First-principles data

According to SevenNet-0 (machine-learned potential), TaReS₄ (P6̄m2, No. 187) (remark: doubtful: it includes the strain energy of another functional's geometry) has a formation energy from the elements of -0.67 eV per atom.

At the LAK level, CrMoO₆ (P4/mmm, No. 123) (remark: doubtful: it includes the strain energy of another functional's geometry) shows a formation energy from the elements of -1.56 eV per atom.

According to SevenNet-0 (machine-learned potential), LaYAl₂O₆ (I4̄2m, No. 121) has a formation energy from the elements of -3.32 eV per atom.

At the PBE level, Hf₂ZrNbTe₈ (P3̄m1, No. 164) (remark: doubtful: it includes the strain energy of another functional's geometry) shows a formation energy from the elements of -0.70 eV per atom.

According to PET-OMat-S+D3(BJ) (machine-learned potential), InGa₂As₃ (P3m1, No. 156) has a formation energy from the elements of -0.22 eV per atom.

At the PBEsol level, Ba₂TiSnO₆ (P4/mmm, No. 123) shows a formation energy from the elements of -2.74 eV per atom.

At the SevenNet-0 (machine-learned potential) level, LiInTi₂O₆ (R3, No. 146) shows a formation energy from the elements of -2.59 eV per atom.

At the PBE+U level, Ba₂CoP₂O₈ (C2/m, No. 12) shows a formation energy from the elements of -2.96 eV per atom.

At the SCAN level, a free-standing 2D crystal of SnNb₂S₆ (remark: doubtful: it includes the strain energy of another functional's geometry) shows a formation energy from the elements of -0.84 eV per atom.

At the PBE level, Hf₂ZrSnSe₈ (I4̄2m, No. 121) shows a formation energy from the elements of -0.88 eV per atom.

At the PBEsol level, Na₄MgAu (I422, No. 97) shows a formation energy from the elements of -0.09 eV per atom.

At the PBE level, CuNi₄GaSe₈ (F4̄3m, No. 216) (remark: doubtful: it includes the strain energy of another functional's geometry) shows a formation energy from the elements of -0.19 eV per atom.

According to PBEsol, Sr2HfSnO6 (P4/mcc) has a formation energy from the elements of -2.93 eV per atom.

At the r2SCAN level, NaBiSeTe (R3m, No. 160) (remark: doubtful: it includes the strain energy of another functional's geometry) shows a formation energy from the elements of -0.74 eV per atom.

According to PET-OMAD-S (machine-learned potential), Zr2MoNb2N5 (R3m) has a formation energy from the elements of -1.30 eV per atom.

According to BLYP, Ba₃SrNb₂O₉ (P3̄m1, No. 164) (remark: doubtful: it includes the strain energy of another functional's geometry) has a formation energy from the elements of -3.13 eV per atom.

At the MACE-MPA-0 (machine-learned potential) level, ordered Sb₂Se₀.₅S₀.₅ (P3̄m1, No. 164) (remark: doubtful: it includes the strain energy of another functional's geometry) shows a formation energy from the elements of -0.10 eV per atom.

According to PBEsol, ordered Zr₀.₂₅Ti₁.₇₅N (Cm, No. 8) has a formation energy from the elements of -1.45 eV per atom.

According to LDA, Ti₃NbSi₄ (Pmmm, No. 47) has a formation energy from the elements of -0.58 eV per atom.

According to PBE+D4, TlGaSSe (P3m1, No. 156) (remark: doubtful: it includes the strain energy of another functional's geometry) has a formation energy from the elements of -0.37 eV per atom.

At the PBEsol level, Te4Se5 (P1) (P1 order with 44% unlike pairs) shows a formation energy from the elements of 0.01 eV per atom.

According to PBE, MoPdGe (P4/nmm, No. 129) has a formation energy from the elements of -0.10 eV per atom.

At the PBE level, beta-Si₃N₄ (P6₃/m, No. 176) (remark: doubtful: it includes the strain energy of another functional's geometry) shows a formation energy from the elements of -1.17 eV per atom. In the lab, it shows a formation enthalpy of -828 kJ/mol (powder, 298.15 K, fluorine combustion calorimetry).

According to LDA, LuYAl₂O₆ (Imm2, No. 44) (remark: doubtful: it includes the strain energy of another functional's geometry) has a formation energy from the elements of -3.74 eV per atom.